We ran MS-PBEl on ScAuF4 (P4/mmm) (remark: doubtful) and found that its hole mass (harmonic mean over directions) is 2.483 m_e.

We ran HSE06 on Ti2W2N3 (I4/mmm) and found that its density of states within about 0.2 eV of the Fermi level is 0.269 states/eV per atom, its shear modulus (Hill average) is 209.8 GPa, its Young's modulus (Hill average) is 523.3 GPa, its elastic constant C11 is 716.7 GPa, its elastic constant C12 is 121.5 GPa and its elastic constant C13 is 161.3 GPa.

When W2IrRu (P4/mmm) is calculated with PET-OMat-S (machine-learned potential), the shear modulus (Hill average) is 153.5 GPa, the Young's modulus (Hill average) is 396.4 GPa, the elastic constant C11 is 585.0 GPa, the elastic constant C12 is 120.7 GPa, the elastic constant C13 is 236.4 GPa and the elastic constant C33 is 493.2 GPa.

We ran r2SCAN on Ag3In intermetallic (P63/mmc, No. 194) and found that its formation energy is -0.05 eV/atom.

Experiment gives unstrained SiC (R3m) a volume of 10.33 Å³/atom (diffraction). We ran GFN1-xTB (tight binding) on carborundum (P-6m2, No. 187) (+0.5% [11-20] uniaxial strain) and found that its volume is 16.0 Å³/atom.

We ran PET-OMat-S (machine-learned potential) on Pt2CuIn intermetallic (Fm-3m, No. 225) and found that its formation energy is -0.29 eV/atom.

When ordered Ga2.5Al0.5N2As (P3m1, No. 156) is calculated with HISS, the volume is 14.2 Å³/atom.

We ran HSE06 on Ga3BNP3 (Cm, No. 8) and found that its volume is 15.8 Å³/atom.